compound  space group  system  method  remark  result  observed
WMoSe2Te2  P-6m2  under biaxial strain of +1.5% in the (0001) plane  r2SCAN+D3(BJ)  -  V/N 23.4 Å3/atom  -
rock salt zinc selenide  -  -  PBE  -  elastic modulus C44 34.49 GPa  -
Ba2CaTi3O9  Amm2  +0.75% biaxial strain in the (001) plane  rigid-ion Morse (force field)  doubtful  V/N 12.5 Å3/atom  -
fluorite-type CoSi2  Fm-3m  -  optB88-vdW  -  B0 164 GPa  CoSi2 (Fm-3m): bulk modulus 158 GPa (298 K, 660 Å film on Si(100), from fitted C11 and C12, Brillouin scattering)
Li6In5Al  P3m1  -  PBE  -  V/N 19.6 Å3/atom  -
LaBiAl2O6  I-42m  -  r2SCAN  -  average electron effective mass 0.31 m_0  -
gallium(III) oxide  R-3  lattice fixed to that of Al2O3  HSEsol  -  calculated band-gap energy 5.74 eV  unstrained Ga2O3 (β): band gap 4.6 eV (bulk sample, REELS)
pyrite-type ruthenium ditelluride  -  under biaxial strain of +3% in the (001) plane  PBE  -  V/N 23.6 Å3/atom  unstrained RuTe2 (Pa-3): volume 21.75 Å³/atom (diffraction)
LaLuAl2O6  R32  -  LDA  -  V/N 10.1 Å3/atom  -
Cd4Mg2S3Se3  P3m1  -  MACE-MPA-0 (machine-learned potential)  -  enthalpy of formation -0.86 eV/atom  -
GaSbO4  P3121  -  PBE  -  average electron effective mass 0.41 m_0  -
AuCuSn2  P3m1  +1% uniaxial strain along [0001]  r2SCAN  doubtful  strain energy Es 0.915 meV atom⁻¹  -
Ti6GaSb  P-6m2  -  LDA  -  D(E) averaged from about 0.2 eV below to about 0.2 eV above EF 1.025 states/eV per atom  -
ordered Sn0.125Si0.875  I-42m  -  r2SCAN  -  elastic Debye temperature θD 529.9 K  -
ScSbSe2Te  -  two-dimensional (2D) nanosheet  HSE06  doubtful  electron affinity χ 3.65 eV  -
RbFeW2O8  P-3m1  -  PBE+U  -  maximum spin magnetic moment on a single atom 4.370 μB  -
MnRu4  R-3m  -  MACE-MPA-0 (machine-learned potential)  -  elastic modulus C44 131.9 GPa; ν_VRH 0.233; aggregate compressional wave velocity VP 6.284 km s⁻¹; transverse sound velocity vt of the polycrystalline aggregate 3.706 km s⁻¹; elastic Debye temperature θD 512.5 K  -
lithium aluminium hydride  P-43m  under biaxial strain of +1.5% in the (110) plane  HSE06@PBE  -  calculated band-gap energy 4.87 eV  -
MoNbSe4  P-6m2  under biaxial strain of -1.6% in the (0001) plane  GFN1-xTB (tight binding)  -  calculated band-gap energy 0.00 eV  -
WSeTe  -  sheet, +3% biaxial strain in its plane  PBE  -  ⟨dNN⟩ 2.643 Å; out-of-plane distance between the outermost atoms 3.427 Å; shortest W nearest-neighbour distance 2.589 Å; longest W–neighbour distance in the first coordination sphere 2.752 Å  -
CuPt-ordered InP0.5As0.5  -  -  PBEsol  -  enthalpy of formation -0.19 eV/atom  -
aluminum thiophosphate  P-42c  -  HSE06@PBE  -  calculated band-gap energy 3.50 eV  -
SnGeSi4  Cm  -  PBEsol  -  enthalpy of formation 0.16 eV/atom  -
In4Al2NSb5  P3m1  -  r2SCAN  -  crystallographic density Dx 5.240 g cm⁻³; ⟨dNN⟩ 2.611 Å; unit cell dimension a 4.382 Å; unit cell dimension c 21.65 Å; mean N-site bond distance (CN = 4) 2.449 Å  -
PbHfO2S  P4/mmm  -  HSE06@PBE  -  calculated direct gap Eg,dir 2.064 eV  -
TiNbRu2  Pmma  -  PBE  -  D(E) averaged from about 0.2 eV below to about 0.2 eV above EF 0.662 states/eV per atom  -
Ba3Au2  R-3  -  r2SCAN  -  D(E) averaged from about 0.4 eV below to about 0.4 eV above EF 0.849 states/eV per atom  -
MgSnP2  I-42d  -  PBEsol  -  crystallographic density Dx 3.427 g cm⁻³; ⟨dNN⟩ 2.521 Å; unit cell dimension a 5.889 Å; unit cell dimension c 11.46 Å; mean Mg-site bond distance (CN = 4) 2.538 Å  -
ordered In0.5Ga0.5P  P3m1  -  LDA  -  elastic Debye temperature θD 354.4 K  -
lead hafnate  Pm-3m  lattice fixed to that of PbTiO3  LAK  -  hole conductivity effective mass (directional harmonic mean) 0.436 m_0  -
BaAg2Pb  R-3m  -3% [0001] uniaxial strain, lateral dimensions fixed  PBE  doubtful  strain energy Es 3.415 meV atom⁻¹  -
tetragonal potassium hexafluoroantimonate  P42/mcm  -  PBEsol+D3(BJ)  -  V/N 16.3 Å3/atom  -